First-principles data

GGA-PBE gives ordered Ta0.5Nb0.5C (P3m1) a lattice parameter a of 3.108 Å and a c lattice constant of 5.353 Å.

GGA-PBEsol predicts that Al2As3In (P3m1) has a lattice parameter a of 4.099 Å, a c lattice constant of 20.25 Å, a calculated density of 4.434 g/cm3, a mean nearest-neighbour (NN) spacing of 2.487 Å and an As–neighbour distance averaged over the 4 closest atoms of 2.519 Å.

GGA-PBE predicts that a Hf-on-Nb substitution (Hf_{Nb}) in NbO5Ta (Immm) (on 1 of 4 sublattice sites) has a lattice parameter a of 3.883 Å, a length of lattice vector b of 7.800 Å, a c lattice constant of 13.24 Å, an average distance from the dopant site to its 5 nearest neighbors of 2.054 Å and a relative change in volume per atom of 1.566 %.

r2SCAN meta-GGA predicts that a Mg-on-Ga substitution (Mg_{Ga}) in AlGaNP (R3m) (14.3% Mg-doped) has a lattice parameter a of 3.430 Å, a c lattice constant of 17.77 Å, a mean distance between the dopant and the closest atom of 1.992 Å and a relative change in volume per atom of -0.284 %.

GGA-PBEsol gives CrGeNb (P-62m) a lattice parameter a of 6.689 Å, a c lattice constant of 3.324 Å, a calculated density of 8.413 g/cm3, a mean nearest-neighbour (NN) spacing of 2.499 Å and a shortest nearest-neighbor distance of 2.389 Å.

GGA-PBEsol predicts that LiMgSr4 (I422) has a lattice parameter a of 8.598 Å and a c lattice constant of 6.921 Å.

Experiment gives V2O5 (Pmmn) a = 3.571, b = 11.544, c = 4.383 Å (diffraction, on the paper's own axes) and a density of 3.357 g/cm³. PBE+D3(BJ) gives alpha-divanadium pentoxide (Pmmn) a lattice parameter a of 3.545 Å, a length of lattice vector b of 11.59 Å, a c lattice constant of 4.405 Å, a calculated density of 3.337 g/cm3, a mean nearest-neighbour (NN) spacing of 1.696 Å and a mean spacing of neighbouring layers of 4.405 Å.

GGA-PBE predicts that a Mn-on-Ru substitution (Mn_{Ru}) (next to 1 Ge, 6 Ru and 6 Si) in ordered RuGe0.25Si0.75 (R3) (25% Mn-doped) has a lattice parameter a of 6.668 Å, a c lattice constant of 8.265 Å, an average distance from the dopant site to its 13 nearest neighbors of 2.695 Å and a relative change in volume per atom of -2.741 %.

Experiment gives NiSi (Pnma) a = 5.15, b = 3.35, c = 5.6 Å (powder, X-ray diffraction, on the paper's own axes) and a density of 5.97 g/cm³ (orthorhombic, calculated from X-ray lattice constants). GGA-PBE gives B31 nickel monosilicide a lattice parameter a of 5.198 Å, a length of lattice vector b of 3.338 Å, a c lattice constant of 5.637 Å, a calculated density of 5.893 g/cm3, a mean nearest-neighbour (NN) spacing of 2.288 Å and a shortest nearest-neighbor distance of 2.288 Å.

GGA-PBEsol gives a film with its surfaces parallel to the (010) planes of GaLi2 (with a thickness of about 9 Å) a lattice parameter a of 4.296 Å, a length of lattice vector b of 4.469 Å, a mean nearest-neighbour (NN) spacing of 2.689 Å and a thickness t measured between outermost atomic centres of 8.824 Å.

r2SCAN+D3(BJ) predicts that TaMoS2Se2 (R3m) has a lattice parameter a of 3.315 Å and a c lattice constant of 37.32 Å.

r2SCAN meta-GGA predicts that HfN3TiZr (P3m1) has a lattice parameter a of 3.159 Å and a c lattice constant of 7.691 Å.

GGA-PBE gives ordered Cd0.5Zn0.5S (P3m1) a lattice parameter a of 4.002 Å and a c lattice constant of 6.616 Å.

DFT-LDA gives GaN6Sc5 (P-3m1) a lattice parameter a of 3.120 Å and a c lattice constant of 15.12 Å.

GGA-PBE predicts that ordered Ta0.5Nb0.5P (Imm2) has a lattice parameter a of 3.333 Å, a length of lattice vector b of 3.347 Å, a c lattice constant of 11.44 Å, a calculated density of 8.741 g/cm3, a mean nearest-neighbour (NN) spacing of 2.538 Å and a shortest nearest-neighbor distance of 2.538 Å.

GGA-PBEsol predicts that SnSi2Ge3 (P3m1) has a lattice parameter a of 4.055 Å, a c lattice constant of 9.969 Å, a calculated density of 4.595 g/cm3, a mean nearest-neighbour (NN) spacing of 2.437 Å and a closest contact distance among atoms other than hydrogen of 2.391 Å.